MS2 gives Al2PSb in P3m1 a calculated Eg^dir of 1.047 eV. revTPSS predicts that O6TeW in P4mm has a calculated Eg^dir of 1.408 eV. As measured, CdSe (P63mc) has a band gap of 1.74 eV (300 K). PBE0 predicts that wurtzite CdSe in P6_3mc has a calculated Eg^dir of 2.091 eV. Measurements on unstrained OZn (zinc blende, F-43m) find a band gap of 3.27 eV. LDA (VWN) predicts that zincblende OZn (+3% biaxial strain in the (111) plane, other dimensions held) has a calculated Eg^dir of 0.505 eV. HSEsol predicts that BaPbTi2O6 in I4mm (+1.6% biaxial strain in the (001) plane) has a calculated Eg^dir of 3.386 eV. Measurements on O2Si (P42/mnm) find an optical gap of 8.75 eV (single crystal, 290 K, optical absorption threshold). HSE06@PBE predicts that O2Si in Ima2 has a calculated Eg^dir of 7.713 eV. HSE06@PBE gives BaKNbO6Zr in F-43m a calculated Eg^dir of 4.219 eV. In the lab, MgTe (F-43m) shows a band gap of 3.5 eV (quoted in the Experimental column of Table 1). GGA-PBE gives MgTe in Fm-3m a calculated Eg^dir of 2.318 eV. GW (G₀W₀@PBE) gives GaIn2P3 in P3m1 (+2.4% shear strain between [1-100] and [11-20]) a calculated Eg^dir of 1.075 eV. PBE0 predicts that YLuO3 in I4/mcm has a calculated Eg^dir of 4.823 eV. Measurements on Al0.5Ga1.5O3 (alloy, monoclinic beta, C2/m) find a band gap of 5.15 eV (film, XPS energy loss onset). GGA-PBE predicts that AlGa3O6 in Cm (at 4 GPa) has a calculated Eg^dir of 2.784 eV. Experiment gives SnS (α, orthorhombic) a smallest direct gap of 1.3 eV. GGA-PBEsol predicts that rock-salt SnS in Fm-3m (remark: doubtful: the gap is so narrow that the bands may be crossed or inverted) has a calculated Eg^dir of 0.026 eV. revPBE predicts that a two-dimensional (2D) nanosheet of Hf2S4Se3TeTi2 (+1.5% uniaxial strain along a shortest lattice vector, other dimensions held) has a calculated Eg^dir of 0.153 eV. GLLB-SC gives AsNb2O10Ta in Pm (at 12 GPa) a calculated Eg^dir of 2.577 eV. Measurements on Ga0.75Al0.25As (alloy, F-43m) find a band gap of 1.81 eV (film, 300 K, direct, reflectivity). HSE06@PBE predicts that AlAs4Ga3 in Pmm2 (+1% uniaxial strain along [100]) has a calculated Eg^dir of 1.480 eV. When Cd0.75Hg0.25Te (alloy, F-43m) is measured, the optical gap is 1.03 eV (film, electrodeposited, annealed at 300 C, optical absorption). HSE06@PBE predicts that Cd3HgTe4 in Cm (-1% biaxial strain in the (100) plane) has a calculated Eg^dir of 1.023 eV. GW (G₀W₀@PBE) gives B3P2As in I-4m2 (+0.5% uniaxial strain along [100]) a calculated Eg^dir of 1.779 eV. GW (G₀W₀@PBE) gives HP3-S2Si a calculated Eg^dir of 4.130 eV. GW (G₀W₀@PBE) predicts that Cu2GaInO4 in P-3m1 has a calculated Eg^dir of 1.996 eV. HSE06@PBE gives a two-dimensional (2D) nanosheet of BrMoTe4 (+2% uniaxial strain in its plane, at right angles to a shortest lattice vector) a calculated Eg^dir of 1.651 eV. GGA-PBEsol gives MgZnSc4O8 in F-43m a calculated Eg^dir of 3.455 eV. HSEsol gives As3GaIn2 in Imm2 (+6.75% shear strain between [001] and [100]) (remark: doubtful: the gap is so narrow that the bands may be crossed or inverted) a calculated Eg^dir of 0.068 eV. r2SCANh predicts that KLaO6Ti2 in P4/mmm has a calculated Eg^dir of 3.268 eV. HSE06@PBE gives InO3P in R3m (+0.75% uniaxial strain along [11-20]) a calculated Eg^dir of 2.117 eV. Experimentally, unstrained LaOPZn (P4/nmm) has a band gap of 1.5 eV (approximate). GGA-PBE predicts that LaOPZn in P4/nmm (+1% biaxial strain in the (100) plane) has a calculated Eg^dir of 0.616 eV. GGA-PBEsol gives LuO7Si2Y in C2 (at 6 GPa) a calculated Eg^dir of 4.795 eV. GGA-PBEsol gives NbO5Ta in P2_1/m (+2.25% shear strain between [001] and [010]) a calculated Eg^dir of 2.734 eV. GGA-PBE gives H2KNaS2 in Pccm a calculated Eg^dir of 2.982 eV. GW (G₀W₀@LDA) predicts that AlGa2P3 in P3m1 has a calculated Eg^dir of 2.508 eV. Experimentally, BaCuSF (P4/nmm) has a band gap of 3.2 eV (optical measurement). PBE0 gives BaCuSF in P4/nmm a calculated Eg^dir of 3.420 eV. GW (G₀W₀@PBE) gives SSeZr in P3m1 a calculated Eg^dir of 2.029 eV. r²SCAN gives NbO14TaY6 in C2/m a calculated Eg^dir of 3.455 eV.